Calculated properties

1. A15 V3Ge (Pm-3n): r²SCAN cell volume per atom 13.3 Å³ per atom [experiment: volume = 13.69 Å³/atom (diffraction)]
2. SrZrO3 (Cmcm): r²SCAN+rVV10 cell volume per atom 13.8 Å³ per atom [experiment: SrZrO3 (Pnma): volume = 13.79 Å³/atom (diffraction)]
3. Sm16IrZn7Sb32 (I-42m): r²SCAN+rVV10 cell volume per atom 26.5 Å³ per atom
4. Ba2Ge5Si3O18 (P-6): r²SCAN cell volume per atom 13.5 Å³ per atom
5. Ba5BiIr4O18 (P1): r²SCANh cell volume per atom 15.6 Å³ per atom
6. Y2Cd (I4/mmm): r²SCAN cell volume per atom 28.7 Å³ per atom
7. HfSi2O6 (P4_2/mnm): r²SCAN cell volume per atom 9.3 Å³ per atom
8. BiInO4 (Cmmm): HSE06+D3 cell volume per atom 12.9 Å³ per atom
9. CaY (R-3m): r²SCAN+rVV10 cell volume per atom 37.0 Å³ per atom
10. Fe3AlC (R-3m): r²SCAN cell volume per atom 11.1 Å³ per atom
11. Ra3Co2O7 (P2/c): r²SCAN cell volume per atom 15.1 Å³ per atom
12. Mg8Cd16Zn7MoSe32 (C2): r²SCAN+rVV10 cell volume per atom 26.3 Å³ per atom
13. Ca2Au15Sn2 (R-3m): r²SCAN cell volume per atom 20.2 Å³ per atom
14. Gd2BiO2 (I4/mmm): r²SCAN cell volume per atom 20.8 Å³ per atom
15. Sr7Mg16HgO24 (Fmmm), no spin: PBE0 cell volume per atom 12.1 Å³ per atom
16. Tm2MgS4 (Fd-3m): r²SCAN cell volume per atom 23.8 Å³ per atom
17. Ag3Sn (Pmmn): LDA cell volume per atom 17.5 Å³ per atom [experiment: volume = 18.49 Å³/atom (diffraction)]
18. La3AlC3 (P21/c), no spin: r²SCAN cell volume per atom 18.8 Å³ per atom
19. HfSbH (P-6m2): r²SCAN cell volume per atom 16.0 Å³ per atom
20. ScHf3N4 (Pm-3m): r²SCAN+rVV10 cell volume per atom 11.4 Å³ per atom
21. BaCa2In6O12 (P-6): HSE cell volume per atom 13.1 Å³ per atom
22. CrSn7O16 (Immm): r²SCANh cell volume per atom 11.6 Å³ per atom
23. PbMg7Cd4Zn4S16 (I-4), no spin: r²SCANh cell volume per atom 23.1 Å³ per atom
24. Th5Sn3 (P6_3/mcm): r²SCAN+rVV10 cell volume per atom 30.9 Å³ per atom [experiment: volume = 30.53 Å³/atom (diffraction)]
25. TiSn2O4 (P4_2/mbc): HSEsol cell volume per atom 14.9 Å³ per atom
26. Mg7Ta16SbO48 (Fmmm): HSE cell volume per atom 11.6 Å³ per atom
27. Sr5Au2O8 (I4/mmm): r²SCAN+rVV10 cell volume per atom 14.8 Å³ per atom [experiment: Sr5Au2O8 (F222): volume = 14.97 Å³/atom (diffraction)]
28. C36 TaCo2 (P63/mmc): r²SCAN cell volume per atom 12.8 Å³ per atom [experiment: TaCo2 (Fd-3m): volume = 12.59 Å³/atom (diffraction)]
29. FeVO4-IV: HSE cell volume per atom 9.8 Å³ per atom [experiment: FeVO4 (Cmcm): volume = 11.86 Å³/atom (diffraction)]
30. CaBiMg28Cr2O32 (C2/m): r²SCAN+U cell volume per atom 9.9 Å³ per atom
31. YZr3N (Pmn21): r²SCAN cell volume per atom 20.9 Å³ per atom
32. Ca2Pd6Sb (R-3m), no spin: r²SCAN cell volume per atom 19.1 Å³ per atom